Computed values

At the PET-OMat-S (machine-learned potential) level, ordered CdS₀.₅Se₀.₂₅Te₀.₂₅ (P3m1, trigonal) shows a minimum optical phonon frequency ω_min at the Γ point (imaginary modes negative) of 26.34 cm-1.
According to PBEsol, NbW (R3̄m, rhombohedral) has a formation energy from the elements of 0.43 eV atom⁻¹.
According to revPBE, CoO (P4₂/mmc, tetragonal) (at the lattice parameters of PdO) has a N(E) within ~0.2 eV of EF of 1.306 states/eV per atom, a ⟨vF⟩ of 1.431 10⁵ m/s, a spin polarization around the Fermi energy of -43.76 % and a highest spin magnetic moment among all atomic sites of 2.143 Bohr magnetons. In the lab, unstrained CoO (NaCl type, Fm-3m) shows an ordered moment of 3.8 μB (for Co, extrapolated to 0 K).
At the PBE0@PBE level, Mg6S4TeSe (P3) (-1.2% biaxial strain in the (0001) plane) shows a computed minimum direct band gap of 4.300 eV.
At the PBE+D3(BJ) level, 2H-WSe2 (P63/mmc) (+1% biaxial strain in the (0001) plane) shows a harmonic mean of the directional hole effective masses of 0.783 m_e, an energy difference ΔE with respect to the unstrained lattice of 2.738 meV atom⁻¹ and an avg. in-plane stress (+ = tension) of 2.244 GPa. As measured, WSe2 (monolayer, P63/mmc) has a hole mass of 0.45 m_e (monolayer, temperature dependence of Shubnikov-de Haas oscillation amplitude).
At the MACE-MPA-0 (machine-learned potential) level, Pt2LiIn (P4/mmm) shows an elastic stiffness c44 of 60.59 GPa, a polycrystalline Poisson's ratio ν (Hill average) of 0.310, a vL (polycrystal) of 3.852 km/s, a transverse elastic wave velocity in the polycrystal of 2.021 km/s and a ΘD (elastic) of 267.2 K.
At the PET-MAD-S 1.6 (machine-learned potential) level, WC-type MoN (biaxial ε∥ = +2.4%, (0001) plane) shows an energy difference ΔE with respect to the unstrained lattice of 17.23 meV atom⁻¹ and an avg. in-plane stress (+ = tension) of 11.15 GPa.
At the PBEsol level, CuCrS₂ (R3m, rhombohedral) (biaxial ε∥ = +3%, (0001) plane) shows a volume of 16.3 Å3/atom. In the lab, unstrained CuCrS2 (R3m) shows a volume of 16.35 Å³/atom (300 K, diffraction).
According to r2SCAN, ordered Sc₀.₈In₀.₂N (R3̄m, rhombohedral) has a volume of 11.7 Å3/atom.
At the vdW-DF-C09 level, HfTe₂ (P3̄m1, trigonal) (remark: doubtful) shows an intraband plasma frequency ωp (E ∥ ab) of 3.149 eV.
At the HSE06@PBE level, a nanosheet of GeSb₂Se₂Te₂ (uniaxial ΔL/L0 = -1% along the in-plane direction orthogonal to a shortest lattice vector) (remark: doubtful) shows a conduction band minimum below the vacuum level of 3.80 eV.
According to CHGNet 0.3.0 (machine-learned potential), Si3Ge5 (P-43m) (+1% biaxial strain in the (001) plane, other dimensions held) has a minimum optical phonon frequency ω_min at the Γ point (imaginary modes negative) of 41.84 cm-1.
According to r2SCAN, cinnabar HgTe has a computed band gap of 1.02 eV. Measurements on HgTe (phase not stated) find a band gap of 0.0 eV (zero-gap material).
According to PBE, ordered Cd₀.₅Zn₀.₅SnO₃ (R3, rhombohedral) (sheared by +2.4% between the [0001] and [112̄0] axes) has a CBM effective mass of 0.16 m_e.
At the PBEsol level, Ba₂PdHgO₄ (P4/mmm, tetragonal) shows a formation energy from the elements of -1.59 eV atom⁻¹.
At the vdW-DF level, YInGa2N4 (Pmmm) (at 15 GPa) (remark: doubtful) shows a N(E) within ~0.2 eV of EF of 0.123 states/eV per atom.
According to PBE, Ca₂BiTaO₆ (Pmm2, orthorhombic) (remark: doubtful) has a harmonic mean of the directional hole effective masses of 1.226 m_e.
According to PBE, TaNbO₅ (Pm, monoclinic) (under uniaxial strain of +1.5% in the [001] direction) has a distance from niobium to the furthest atom in its first coordination sphere of 2.294 Å and an average strain perpendicular to the loading direction of -0.652 %.
At the r2SCAN+rVV10 level, ordered Ta₀.₅Nb₀.₅MoS₄ (Pm, monoclinic) ([010] axis strained by -3.6%, remaining dimensions unchanged) shows a N(E) within ~0.4 eV of EF of 0.464 states/eV per atom.
At the PBEsol level, D022 VAl₃ shows a volume of 14.4 Å3/atom.
According to PBEsol, In₅Sn (R32, rhombohedral) (biaxial ε∥ = +1%, (0001) plane) has a unit-cell parameter a of 5.861 Å, a length of lattice vector c of 15.78 Å, a ρ_calc of 7.351 g cm⁻³, an average nearest-neighbor distance of 3.261 Å, a minimum distance from In to its nearest neighbors of 3.257 Å and a distance from indium to the furthest atom in its first coordination sphere of 3.393 Å.
At the HSE06@PBE level, WMo3S8 (P-6m2) (-0.8% biaxial strain in the (0001) plane) shows a computed minimum direct band gap of 2.192 eV.
At the PBEsol level, ordered MgS₀.₆Se₀.₄ (R3m, rhombohedral) shows a harmonic mean of the directional hole effective masses of 0.696 m_e.
At the PET-MAD-S 1.6 (machine-learned potential) level, WTeMo2O12 (Cm) (-0.5% biaxial strain in the (001) plane) shows a volume of 13.8 Å3/atom.